DFT results

Si24H56BiI9N4 [P-1] / DFT-PBEsol (remark: without LO-TO splitting) / top zone-centre optical mode: 3187 cm-1
AlBN2 [R3m], on the lattice of GaBN2 / DFT-PBEsol (remark: doubtful) / hole effective mass (harmonic mean over directions): 0.664 m_0
CuInSn [R-3m] / PET-OMat-S (machine-learned potential) / V/N: 22.2 Å³ per atom
MnPd2Sb [Fm-3m], on the lattice of MnNi2Sb / DFT (LDA) / magnetization M: 0.92 Bohr magnetons per atom; vs experiment: unstrained MnPd2Sb (L2_1 Heusler, Fm-3m): saturation moment per atom = 1.1 μB
C14H6Mn2O6 [P-1] / r2SCAN+rVV10 / V/N: 11.4 Å³ per atom; vs experiment: volume = 12.14 Å³/atom (150 K, diffraction)
C28H16N2 [C2/c], +2.4% shear strain between [010] and [001] / DFT (LDA) (remark: doubtful) / electron band mass: 4.32 m_0
CdGaSbS [R3m], +3% biaxial strain in the (11-20) plane, other dimensions held / DFT-HSE06 / calculated energy gap: 0.50 eV
zinc-blende ZnS [F-43m] / DFT-PBEsol / total energy with respect to the P63mc structure: -0.80 meV per atom